DFT results

Task: estimate the r2SCAN result for Pt7Sm3Sb4 [C2/m].
Answer: formation energy from the elements -0.97 eV atom⁻¹

Q: What does r2SCAN give for YAlCO [P63mc]?
A: The atomic volume is 13.4 Å³ per atom.

Task: estimate the r2SCAN+rVV10 result for NbRbB2O6 [Pmn21].
Answer: B_0 53 GPa

Task: estimate the r2SCAN+rVV10 result for RbCoO2 [Cmce].
Answer: formation energy from the elements -1.47 eV atom⁻¹

Task: estimate the derived from a Pourbaix diagram (r2SCAN+U, with tabulated energies of ions and oxides) result for BiMnO3 [C2/c].
Answer: max. ΔG_pbx per Mn atom (pH 0, 1.23 to 1.8 V) 2.17 eV

Q: What does r2SCAN+D3 give for Rb3B3F4H8 [Imm2]?
A: The formation energy from the elements is -1.39 eV atom⁻¹.

Task: estimate the r2SCAN result for Cu2Ba3S2F4 [Cmmm].
Answer: atomic volume 21.8 Å³ per atom

Task: estimate the DD-r2SCANH with spin-orbit coupling result for Bi2K3O2F5 [I4/mmm].
Answer: DD-r²SCANH direct–fundamental gap difference E_g,dir − E_g 0.02 eV

Q: What does r2SCAN+rVV10 give for RbScBr3 [P63/mmc]?
A: The density is 4.03 g cm⁻³ and the E_coh is 3.78 eV atom⁻¹.

Task: estimate the r2SCAN+U result for IrNiSr2O6 [C2/m].
Answer: net magnetic moment μ 0.00 μB per atom

Q: What does r2SCAN+rVV10 give for CuN2O6 [P21/c]?
A: The calculated VBM–CBM gap is 1.58 eV.

Q: What does PBE give for Mg3Gd [Fm-3m]?
A: The density is 3.84 g cm⁻³, the formation energy with respect to competing phases is -20 meV per atom, the E_coh is 2.14 eV atom⁻¹ and the D(E_F) is 0.59 per eV per atom.

Q: What does HSE06 give for ReCuPb2O6 [P-1]?
A: The calculated min. direct gap is 2.90 eV.

Q: What does r2SCAN+rVV10 give for HgRb4As2 [R-3m]?
A: The B_0 is 16 GPa.

Task: estimate the r2SCAN result for K2Fe2PdO5 [R32].
Answer: density 4.06 g cm⁻³, formation energy with respect to competing phases 63 meV per atom and E_coh 4.43 eV atom⁻¹

Task: estimate the r2SCAN result for Be2Re3Si4 [Fddd].
Answer: formation energy from the elements -0.36 eV atom⁻¹

Task: estimate the PBE against the same mixture result for LiBPO4F [P21] (compare: mixture).
Answer: PBE energy relative to the mixture of competing phases 5 meV per atom

Q: What does r2SCAN give for TiLiTe2 [P-3m1]?
A: The atomic volume is 23.9 Å³ per atom.

Task: estimate the r2SCAN+U result for NiNa4OF4 [R3m].
Answer: net magnetic moment μ 0.00 μB per atom

Task: estimate the r2SCAN result for Cu2Eu3P2N [R-3m].
Answer: net magnetic moment μ 2.54 μB per atom

Q: What does r2SCAN+D4 give for AlHg4Br4 [P-1]?
A: The formation energy from the elements is -0.68 eV atom⁻¹.

Q: What does the RPA on the volume (on PBEsol's orbitals) give for NaB2AsO6 [R-3]?
A: The V_0 (RPA) is 9.75 Å³ per atom.

Q: What does r2SCAN+U give for Tm2CoPa4O14 [C2/m]?
A: The atomic volume is 12.4 Å³ per atom.

Q: What does PBE give for Na3CuMn2S4 [I-42m]?
A: The atomic volume is 22.7 Å³ per atom.

Task: estimate the PBE result for LuOs2Si [R-3m].
Answer: atomic volume 16.6 Å³ per atom

Task: estimate the vdW-DF3-opt2 result for Sillén-type BiBaO2Br.
Answer: calculated VBM–CBM gap 3.11 eV

Task: estimate the PBE result for ErVO4 [I41/a] (remark: 4f levels left out).
Answer: calculated VBM–CBM gap 2.63 eV

Task: estimate the r2SCAN+U result for K6Co4O11 [C2/m].
Answer: B_0 39 GPa

Task: estimate the r2SCAN result for NiFe3Si4 [R3] (no spin).
Answer: shear modulus μ 112 GPa and modulus of elasticity in tension 290 GPa

Q: What does r2SCAN+U give for Hg2GeO4 [I41/a]?
A: The formation energy from the elements is -1.05 eV atom⁻¹.

Q: What does r2SCAN give for GaFe [P4/mmm]?
A: The atomic volume is 13.0 Å³ per atom.
When GaFe (R-3m) is measured, the volume is 13.33 Å³/atom (diffraction).

Task: estimate the r2SCAN+U result for MoMn2CoO6 [R3].
Answer: calculated min. direct gap 0.98 eV